crystal; symmetry; system; method; remark; result; experiment
SbGaTe3; P2_1/m, #11; 2D sheet, 1L; SCAN+rVV10; -; valence band maximum below the vacuum level 4.91 eV; -
CuLa4O7; C2/m, #12; Ba substituting for La (8-fold site), site fraction 1/12; vdW-DF-C09; -; electronic DOS in a window of about ±0.4 eV centered on the Fermi energy 0.134 states/eV per atom; -
Ti2V3Ir; R-3m; -; PET-MAD-S 1.6 (machine-learned potential); -; "elastic modulus C44 72.82 GPa; Poisson's ratio (Hill) 0.336; polycrystalline longitudinal sound velocity 5.507 km/s; polycrystalline transverse sound velocity 2.740 km/s; θD from the mean sound velocity 370.6 K"; -
(11-20)-oriented ZnCoIr2 surface; R3m, #160; film 5.4 angstroms in thickness; r2SCAN; -; net spin moment 0.73 μB/atom; -
(10-11)-oriented Zn2CaP2 surface; P-3m1, #164; film 12.3 angstroms in thickness; r2SCAN; -; "average nearest-neighbor distance 2.476 angstrom; film thickness (nucleus to nucleus) 12.01 angstrom; minimum interatomic distance 2.306 angstrom"; -
Cr2AlC (chromium aluminum carbide); R3m, #160; Ti substituting for Cr (site 2 of 2), site fraction 1/14; r²SCAN+rVV10; -; electronic DOS in a window of about ±0.4 eV centered on the Fermi energy 0.759 states/eV per atom; -
Pd4GeSe8; R-3m; neutral H interstitial, 26-atom cell, from the pure elements; PBEsol; -; defect formation enthalpy ΔHf 0.24 eV; -
monoclinic CaGe2O5; -; Cr substituting for Ge (6-fold site), site fraction 1/8; r2SCAN; -; energy of substitution -0.92 eV; -
(001)-oriented α-cristobalite silicon dioxide surface; P4_12_12, #92; film 7.0 angstroms in thickness; r²SCAN+rVV10; -; E_vac − E_CBM 4.19 eV; SiO2 (amorphous): electron affinity 0.9 eV (300 K, approximate)
IrRuMgGe; F-43m, #216; neutral Ru antisite on the Ir site, supercell of 32 atoms; PBEsol; -; electronic DOS in a window of about ±0.4 eV centered on the Fermi energy 0.540 states/eV per atom; -
Ga4Au3CuSc4; Pm, #6; -; PBEsol; -; enthalpy of formation -0.72 eV per atom; -
(010)-oriented Sn5S6 surface; C2/m, #12; film 11.2 angstroms in thickness; BEEF-vdW; -; valence band maximum below the vacuum level 5.21 eV; -
Cu5AuPt6; Immm, #71; -; MACE-MPA-0 (machine-learned potential); -; bulk modulus B0 173 GPa; -
PdTeO3; P2_1/m, #11; 2D sheet, 1L; r2SCAN; -; valence band maximum below the vacuum level 4.76 eV; -
(100)-oriented SrTe3 surface; P-42_1m, #113; film 3.9 angstroms in thickness; HSE06; -; E_vac − E_CBM 3.62 eV; -
VTi2HfO8; Immm, #71; -; vdW-DF2; doubtful: it includes the strain energy of another functional's geometry; enthalpy of formation -3.29 eV per atom; -
Pt5S4Se3Te3; P3m1, #156; -; HSE06+D3(BJ); -; electronic DOS in a window of about ±0.4 eV centered on the Fermi energy 0.148 states/eV per atom; -
RhMoZrHf; P4mm, #99; neutral Mo antisite on the Rh site, 32-atom supercell, referenced to the pure elements; PBEsol; -; defect formation enthalpy ΔHf 1.89 eV; -
Al3Ga3In2N8; R3m, #160; Cd substituting for Al (site 1 of 3), doped with 16.7% cadmium; r²SCAN+D3(BJ); doubtful: the moment doesn't fit the electron count, so bands are partly filled on this k-mesh; "total spin magnetic moment of the cell 0.605 μB; largest on-site spin moment 0.391 μB"; -
CdI2-type silicon disulfide; -; Te substituting for S, site fraction 1/48; Hartree-Fock+SOC; -; "calculated max. energy gap near EF 7.375 eV; calculated E_gap (HOMO-LUMO) 7.375 eV"; -
rosiaite-type manganese antimonate; -; -; r²SCAN+rVV10; -; largest on-site spin moment 4.584 μB; MnSb2O6 (trigonal chiral P321): ordered moment 4.6 μB (for Mn, 2.6 K, neutron powder diffraction)
Co4Se4BrCl3; P1; -; SCAN+rVV10; doubtful: it includes the strain energy of another functional's geometry; ΔE_mix vs. C2/m CoSeBr and C2/m CoSeCl 1.795 meV atom⁻¹; -
VFeGa; -; (110) film, about 10 Å thick, with In for the outermost Ga; r2SCAN; doubtful; work function Φ 4.15 eV; -
Ru2LaGeP; I4mm, #107; -; PBEsol; -; "elastic modulus C33 169.2 GPa; elastic modulus C44 86.66 GPa; Poisson's ratio (Hill) 0.245; polycrystalline longitudinal sound velocity 5.466 km/s; polycrystalline transverse sound velocity 3.177 km/s; θD from the mean sound velocity 405.1 K"; -
ScLi2SbS4; P2/m, #10; -; MACE-MPA-0+D3(BJ) (machine-learned potential); -; θD from the mean sound velocity 397.6 K; -
Ti4NbNi3Ge4; Pm; neutral Ni vacancy (3-fold site), 24-atom cell, from the pure elements; PBEsol; -; defect formation enthalpy ΔHf 2.01 eV; -
In3SbS6; P21/m; -; HSE06; -; calculated minimum direct band gap 2.323 eV; -
Co2VTa3; Fmm2, #42; -; r2SCAN; -; mean V–neighbor distance (15 nearest neighbors) 2.924 angstrom; -
(100)-oriented Al4Ni2Co3Ru3 surface; P2/m, #10; film 12.1 angstroms in thickness; r2SCAN; doubtful; surface formation energy 2.18 J m-2; -
CuAgScY; P4mm, #99; neutral Y antisite on the Sc site, supercell of 32 atoms; SG4; -; electronic DOS in a window of about ±0.4 eV centered on the Fermi energy 0.828 states/eV per atom; -
(010)-oriented Zn4CdS2Te3 surface; Cm, #8; film 4.2 angstroms in thickness; WC; doubtful: it includes the strain energy of another functional's geometry; surface formation energy 0.33 J m-2; -
(110)-oriented Zn2CdRb2O4 surface; C2/m, #12; film 9.8 angstroms in thickness; r2SCAN; -; E_vac − E_CBM 2.07 eV; -